First-principles data

ordered In0.5Sc0.5N (R3m); PET-MAD-S 1.6+D3(BJ) (machine-learned potential) (remark: without LO-TO splitting); highest-frequency Γ mode without LO–TO splitting 585 cm^-1
SnTiBa2O6 (P4mm); PBEsol (remark: without LO-TO splitting); highest-frequency Γ mode without LO–TO splitting 721 cm^-1
Zn2MgS2Se (P3m1); PBE (remark: without LO-TO splitting); highest-frequency Γ mode without LO–TO splitting 343 cm^-1
1T-PtSe2 (P-3m1); r2SCAN+rVV10 (remark: doubtful: it relaxed to a cell whose proportions differ from the given one's by over 8%; without LO-TO splitting); highest-frequency Γ mode without LO–TO splitting 227 cm^-1
Ga2ScB3N6 (Cm); PET-MAD-S 1.6 (machine-learned potential) (remark: without LO-TO splitting); highest-frequency Γ mode without LO–TO splitting 1067 cm^-1
HfSTe, 2D slab, in-plane strain: -0.5%, biaxial; MACE-MPA-0 (machine-learned potential) (remark: without LO-TO splitting); highest-frequency Γ mode without LO–TO splitting 268 cm^-1
ordered Sr0.25Ca0.75F2 (Pm-3m), uniaxial strain ∥ [111]: +3%, transverse dimensions constant; PBEsol (remark: without LO-TO splitting); highest-frequency Γ mode without LO–TO splitting 380 cm^-1
α-LiH2N (I-4), -4.5% biaxial strain in the (110) plane, other dimensions held; PBEsol (remark: without LO-TO splitting); highest-frequency Γ mode without LO–TO splitting 3409 cm^-1; vs measured: unstrained LiH2N (I-4): highest zone-centre phonon = 3310 cm⁻¹ (powder, FT-IR transmission)
Ge3Si2C (Cm); PET-OMAD-S (machine-learned potential) (remark: without LO-TO splitting); highest-frequency Γ mode without LO–TO splitting 760 cm^-1
Ni3W4 (Fmm2); EAM (force field) (remark: doubtful: it relaxed to a cell whose proportions differ from the given one's by over 8%; without LO-TO splitting); highest-frequency Γ mode without LO–TO splitting 263 cm^-1
hexagonal-diamond Ge (P63/mmc), +1.2% biaxial strain in the (10-10) plane; Tersoff (force field) (remark: without LO-TO splitting); highest-frequency Γ mode without LO–TO splitting 327 cm^-1; vs measured: unstrained Ge (4-layer polytype, P63/mmc): highest zone-centre phonon = 299 cm⁻¹ (powder, Raman)
ordered Ga0.5Al0.5As (P3m1), +1% isotropic strain within the (0001) plane; PBEsol (remark: without LO-TO splitting); highest-frequency Γ mode without LO–TO splitting 350 cm^-1
TaPb2ScO6 (Pmm2); MACE-MPA-0+D3(BJ) (machine-learned potential) (remark: without LO-TO splitting); highest-frequency Γ mode without LO–TO splitting 725 cm^-1; vs measured: TaPb2ScO6 (Fm-3m): highest zone-centre phonon = 830 cm⁻¹ (Raman scattering)
ordered Al0.75In0.25P (P-43m), +0.5% isotropic strain within the (001) plane; PBEsol (remark: without LO-TO splitting); highest-frequency Γ mode without LO–TO splitting 421 cm^-1
Ga5AlSe6, 2D slab, in-plane strain: +0.75%, biaxial; PET-MAD-S 1.6+D3(BJ) (machine-learned potential) (remark: without LO-TO splitting); highest-frequency Γ mode without LO–TO splitting 386 cm^-1
HgZn6Te7 (R3m); Stillinger-Weber (force field) (remark: without LO-TO splitting); highest-frequency Γ mode without LO–TO splitting 277 cm^-1
rock-salt YTe (Fm-3m); PET-OMAD-S (machine-learned potential) (remark: without LO-TO splitting); highest-frequency Γ mode without LO–TO splitting 181 cm^-1
ordered W0.5Mo0.5Se2 (P-6m2), +4.5% biaxial strain in (0001), no Poisson relaxation; GFN1-xTB (tight binding) (remark: without LO-TO splitting); highest-frequency Γ mode without LO–TO splitting 284 cm^-1
TaNbP2 (C2); PET-OMat-S+D3(BJ) (machine-learned potential) (remark: without LO-TO splitting); highest-frequency Γ mode without LO–TO splitting 422 cm^-1
LiBr, 2D slab, in-plane strain: +0.8%, biaxial; PBE+D4 (remark: without LO-TO splitting); highest-frequency Γ mode without LO–TO splitting 320 cm^-1
CsSrF3 (Pm-3m); PET-OMat-S+D3(BJ) (machine-learned potential) (remark: without LO-TO splitting); highest-frequency Γ mode without LO–TO splitting 342 cm^-1
NbHf2Sr3O9 (P4/mmm); MACE-MPA-0 (machine-learned potential) (remark: without LO-TO splitting); highest-frequency Γ mode without LO–TO splitting 758 cm^-1
MgCd6SeTe6 (Cm); PET-OMAD-S (machine-learned potential) (remark: without LO-TO splitting); highest-frequency Γ mode without LO–TO splitting 255 cm^-1
Li2HOI (Pnma); r²SCAN (remark: without LO-TO splitting); highest-frequency Γ mode without LO–TO splitting 3692 cm^-1
dhcp Pd (P6_3/mmc), +3% isotropic strain within the (0001) plane; PET-OMat-S (machine-learned potential) (remark: without LO-TO splitting); highest-frequency Γ mode without LO–TO splitting 208 cm^-1
Pb2AsTaS6 (C2/m); SevenNet-l3i5 (machine-learned potential) (remark: without LO-TO splitting); highest-frequency Γ mode without LO–TO splitting 390 cm^-1
MgSiN2 (R3m), at the lattice parameters of MgGeN2; PBEsol (remark: without LO-TO splitting); highest-frequency Γ mode without LO–TO splitting 983 cm^-1; vs measured: unstrained MgSiN2 (wurtzite-derived orthorhombic, Pna21): highest zone-centre phonon = 1026 cm⁻¹ (powder, Raman)
SiGe5 (I-4m2), pressure: 4.5 GPa; LDA (remark: without LO-TO splitting); highest-frequency Γ mode without LO–TO splitting 423 cm^-1
ordered Ba0.5Sr0.5ZrO3 (P4/mmm); PBEsol (remark: without LO-TO splitting); highest-frequency Γ mode without LO–TO splitting 796 cm^-1
Sn2CdSeTe2 (P3m1); PET-OMat-S (machine-learned potential) (remark: without LO-TO splitting); highest-frequency Γ mode without LO–TO splitting 144 cm^-1
BiTiO3 (Pm-3m); PET-OMat-S (machine-learned potential) (remark: without LO-TO splitting); highest-frequency Γ mode without LO–TO splitting 485 cm^-1
Fe3Pd (Fm-3m); PBEsol (remark: without LO-TO splitting); highest-frequency Γ mode without LO–TO splitting 231 cm^-1